WMoSSe3 (space group Cm), sheet, 1 layer
functional: optB88-vdW
remark: doubtful
CBM depth below vacuum: 3.99 eV

tetragonal scheelite bismuth vanadium tetraoxide, (001) facet, slab thickness = 8.7 Å
functional: HSE03
CBM depth below vacuum: 5.00 eV

CrSiTeS2, 2D form
functional: WC
remark: not the ground state
CBM depth below vacuum: 4.64 eV

rutile TiO2 (space group P42/mnm), (110) surface, 16.2 Å film
functional: r²SCAN
CBM depth below vacuum: 5.58 eV
measured: TiO2 (rutile, P42/mnm): electron affinity = 3.9 eV (approximate)

rock salt rubidium hydride, (110) facet, slab thickness = 12.6 Å
functional: optB86b-vdW
CBM depth below vacuum: 1.39 eV

ordered In0.5Ga0.5As0.5Sb0.5 (space group R3m), (11-20) facet, slab thickness = 6.6 Å
functional: GGA-PBE
CBM depth below vacuum: 4.40 eV

ordered Na0.5Li0.5YSe2 (space group C2/m), (010) facet, slab thickness = 4.1 Å
functional: HSE06@PBE
CBM depth below vacuum: 2.29 eV

ordered In0.6Al0.4As0.4Sb0.6 (space group Imm2), (100) facet, slab thickness = 8.9 Å
functional: rev-vdW-DF2
CBM depth below vacuum: 4.01 eV

ordered Mg0.5Zn0.5S0.5Se0.5 (space group P3m1), (11-20) facet, slab thickness = 4.0 Å
functional: GGA-PBEsol
CBM depth below vacuum: 3.30 eV

MoSeTe (space group P-3m1), 2D form, 1-layer-thick film
functional: LDA
remark: doubtful
CBM depth below vacuum: 3.67 eV

α-germanium(II) selenide, 2D form, 1-layer-thick film
functional: GGA-PBE
CBM depth below vacuum: 3.35 eV
measured: GeSe (Pnma): electron affinity = 4.27 eV (ionisation energy less the band gap)

WSSe (space group P-3m1), 2D form, 4 layers thick
functional: PBE+D3(BJ)
CBM depth below vacuum: 4.31 eV

ordered GaAs0.25Sb0.75 (space group Cm), (010) facet, slab thickness = 4.3 Å
functional: GGA-PBEsol
CBM depth below vacuum: 3.89 eV

LuF3 (space group P-3m1), (10-10) surface, 13.4 Å film
functional: GGA-PBE
CBM depth below vacuum: 2.01 eV

ordered Sn0.5Ge0.5Sb2Se4, 2D form
functional: LAK
remark: doubtful
CBM depth below vacuum: 4.58 eV

tetragonal barium dioxide (space group I4/mmm), (110) facet, slab thickness = 13.3 Å
functional: r²SCAN
CBM depth below vacuum: 0.57 eV

AgInI4 (space group P2/m), 2D form, 2 layers thick
functional: HSE06@PBE
CBM depth below vacuum: 4.82 eV

α-quartz GeO2 (space group P3121), (0001) surface, 5.8 Å film
functional: HSE
CBM depth below vacuum: 5.90 eV

Ga2AlNP2 (space group Cm), (010) surface, 5.5 Å film
functional: GGA-PBE
CBM depth below vacuum: 4.60 eV

lithium chloride (LiCl), (110)-oriented slab, approx. thickness 7 Å, Na instead of the outermost Li
functional: GGA-PBE
CBM depth below vacuum: 1.52 eV

Li2ScInO4 (space group I-4m2), (100) surface, 10.6 Å film
functional: GGA-PBE
CBM depth below vacuum: 2.63 eV

Cd2HgS2Se (space group P3m1), (11-20) facet, slab thickness = 8.6 Å
functional: MS2
CBM depth below vacuum: 4.51 eV

3C-carborundum (space group F-43m), (110) facet, H-capped slab of thickness 9.3 Å
functional: PBEsol+D3(BJ)
CBM depth below vacuum: 3.16 eV

Sb2SeTe2, 2D form
functional: revPBE
remark: doubtful
CBM depth below vacuum: 4.46 eV

1T-HfSe2 (space group P-3m1), sheet, 1 layer
functional: GGA-PBE
CBM depth below vacuum: 5.03 eV

ordered Sn0.5Ge0.5Sb2Te4 (space group C2/m), 2D form, 2 layers thick
functional: LDA
CBM depth below vacuum: 4.29 eV

InGaSb2 (space group P3m1), (11-20) surface, 6.7 Å film
functional: GGA-PBEsol
CBM depth below vacuum: 4.46 eV

trisilicon tetranitride (Si3N4), (0001)-oriented slab, approx. thickness 7 Å, As instead of the outermost N
functional: LDA
CBM depth below vacuum: 4.17 eV

lanthanum orthoantimonate (LaSbO4) (space group Pbcn), (010) facet, slab thickness = 19.4 Å
functional: HSE06@PBE
CBM depth below vacuum: 2.07 eV

SrCuO2 (space group Cmcm), (001) surface, 8.0 Å film
functional: optB86b-vdW
CBM depth below vacuum: 3.61 eV

tungstenite (tungsten(IV) sulfide) (space group P6_3/mmc), 2D form, 2 layers thick
functional: LDA
CBM depth below vacuum: 4.20 eV
measured: WS2 (R3m): electron affinity = 3.62 eV (film, 1 layer, inverse photoemission with UPS)

SnGeSSe (space group R3m), (11-20) surface, 6.0 Å film
functional: r2SCAN+rVV10
CBM depth below vacuum: 4.17 eV